| Formula | Space group | Case | Functional | Remark | Volume [Å³ per atom] | expt. |
|---|---|---|---|---|---|---|
| In2H2SeS | P-1 | 2/2 SL | PET-OMAD-S+D3(BJ) (machine-learned potential) | doubtful: it relaxed to a cell whose proportions differ from the given one's by over 8% | 20.8 | - |
| manganese monoboride | I4_1/amd | - | MACE-MPA-0 (machine-learned potential) | - | 7.8 | MnB (Pnma): volume 8.59 Å³/atom (300 K, diffraction) |
| 1T-palladium diselenide | - | - | r²SCAN+D3(BJ)+SOC | - | 19.8 | PdSe2 (Pbca): volume 21.20 Å³/atom (diffraction) |
| YPtSi2 | Cmcm | - | PET-OMAD-S (machine-learned potential) | - | 17.7 | - |